Computed values

r²SCAN+D3(BJ) run on triclinic SO2 [P1], at 1 GPa (remark: without LO-TO splitting) finished: top zone-centre optical mode = 1310 cm⁻¹; vs observed: SO2 (Aea2) at ambient pressure: highest zone-centre phonon = 1322 cm⁻¹ (infrared absorption)
r2SCAN run on monoclinic Li3Tl2Br5 [C2/m], +0.5% biaxial strain in the (001) plane finished: strain energy Es = 0.161 meV/atom, mean in-plane stress σ∥ (positive = tensile) = 0.186 GPa
PBEsol run on cubic CaSi2 [P4332] finished: highest Γ-point phonon frequency of the simulation cell = 459.9 cm⁻¹
PBEsol run on trigonal PdAuCuSn2 [P3m1] finished: resistivity–mean free path product in the basal plane = 11.36 10⁻¹⁶ Ω m², ρ0 × λ (∥ c) = 18.96 10⁻¹⁶ Ω m², VRH Poisson's ratio = 0.429, longitudinal sound speed in the polycrystalline material = 3.540 km s⁻¹, shear sound speed (polycrystalline) = 1.246 km s⁻¹, Debye characteristic temperature from elastic data = 159.5 K
PET-MAD-S 1.6 (machine-learned potential) run on tetragonal BaSrCu2S2F2 [P4mm] finished: K0 = 68 GPa
PET-OMAD-S (machine-learned potential) run on rhombohedral AlGa5N6 [R3] finished: elastic constant C44 = 88.99 GPa, VRH Poisson's ratio = 0.264, Vickers hardness HV from an empirical formula = 15.61 GPa, longitudinal sound speed in the polycrystalline material = 7.547 km s⁻¹, shear sound speed (polycrystalline) = 4.271 km s⁻¹, Debye characteristic temperature from elastic data = 631.5 K
PBEsol run on orthorhombic AlNbO4 [Pnc2], +2.4% uniaxial strain along [100], other dimensions held finished: lowest q = 0 optical phonon frequency ν_opt (minus sign if imaginary) = 143.8 cm⁻¹
PET-OMAD-S (machine-learned potential) run on orthorhombic Ta3Nb [Cmcm] finished: volume per atom = 17.6 Å3/atom
PET-MAD-S 1.6 (machine-learned potential) run on monoclinic IrRhPt10 [C2/m], +3% biaxial strain in the (001) plane finished: volume per atom = 15.4 Å3/atom
PBEsol run on cubic Rb3SeO4F [P-43m] finished: CBM effective mass = 0.59 m0
EV93 run on monoclinic Mg2CdHgS3Se [Pm] finished: CBM effective mass = 0.23 m0
rMS-RPBEl run on cubic TiNiCuAl [F-43m], at 8 GPa finished: volume per atom = 12.5 Å3/atom
HISS run on orthorhombic CaSnS3 [Pnma] finished: computed VBM–CBM gap = 1.80 eV; vs observed: CaSnS3 (orthorhombic, Pnma): band gap = 1.72 eV (film)
HISS run on rhombohedral GeSi4C5 [R3m], on the lattice of SnSi4C5 finished: computed minimum direct energy gap = 4.251 eV
r²SCAN+rVV10 run on CdI2-type GeS2 finished: total-energy difference E − E_I-42d = 114.4 meV/atom
rev-vdW-DF2 run on orthorhombic ZrW3B4 [Pmm2] (remark: doubtful: it includes the strain energy of another functional's geometry) finished: formation energy = -0.51 eV atom⁻¹
PBEsol+DMFT run on rhombohedral NbTiCN [R3m], at 7.5 GPa finished: largest screened d-shell local moment in the paramagnetic phase = 0.071 μ_B, max. d-shell μ_inst = 1.634 μ_B, quasiparticle mass renormalization = 1.091
BLYP run on cubic BaZn [Pm-3m] (remark: doubtful: it relaxed to a cell whose proportions differ from the given one's by over 8%) finished: resistivity–mean free path product in the basal plane = 13.70 10⁻¹⁶ Ω m², ρ0 × λ (∥ c) = 12.63 10⁻¹⁶ Ω m²
LAK run on hexagonal K6AgAuO2 [P-6m2] (remark: doubtful: it includes the strain energy of another functional's geometry) finished: formation energy = -0.84 eV atom⁻¹
SCAN run on B2 MgAg finished: electronic DOS in a window of about ±0.4 eV centered on the Fermi energy = 0.277 states/eV per atom
MACE-MPA-0 (machine-learned potential) run on rhombohedral InGa4As2P3 [R3m], on the lattice of InAl4As2P3 finished: lowest q = 0 optical phonon frequency ν_opt (minus sign if imaginary) = 45.05 cm⁻¹
PBEsol run on tetragonal MgYZn2Ga [I-4m2] (remark: without LO-TO splitting) finished: top zone-centre optical mode = 278 cm⁻¹
LDA run on trigonal Ca2BaTe3 [P-3m1] finished: formation energy = -1.72 eV atom⁻¹
r2SCAN run on rock-salt InP [Fm-3m], +0.5% biaxial strain in the (110) plane (remark: without LO-TO splitting) finished: top zone-centre optical mode = 159 cm⁻¹; vs observed: unstrained InP (zinc blende, F-43m): highest zone-centre phonon = 302 cm⁻¹ (confocal micro-Raman)
r2SCAN run on rhombohedral LuLiSTe [R-3m] finished: volume per atom = 24.1 Å3/atom
HSE06 run on monoclinic Ba2N2Br [C2/c], -0.8% uniaxial strain along [100] finished: computed VBM–CBM gap = 0.00 eV
MACE-MPA-0+D3(BJ) (machine-learned potential) run on monoclinic In2Si2O7 [P21/c] finished: volume per atom = 12.1 Å3/atom; vs observed: In2Si2O7 (C2/m): volume = 11.89 Å³/atom (300 K, diffraction)
HSE12s run on hexagonal V2Pt3Ir3 [P-6m2] finished: electronic DOS in a window of about ±0.2 eV centered on the Fermi energy = 0.674 states/eV per atom
PBEsol run on trigonal SnSi2Ge3 [P3m1], -1% biaxial strain in the (0001) plane finished: lattice strain Δd/d0 of the (0001) planes = 0.500 %
r²SCAN+D3(BJ)-ATM run on monoclinic Li5InO4 [C2/m] (remark: doubtful: it includes the strain energy of another functional's geometry) finished: formation energy = -1.92 eV atom⁻¹
PBEsol run on tetragonal MgLa2TlN [P4/mmm] finished: formation energy = -0.76 eV atom⁻¹
r2SCAN run on Be2Cd3SeS4 [Cm] finished: mass per unit volume = 4.455 g/cm³, mean nearest-neighbour (NN) spacing = 2.298 Å, length of lattice vector a = 12.78 Å, unit cell dimension b = 3.837 Å, c = 9.616 Å, β (conventional cell) = 117.2 deg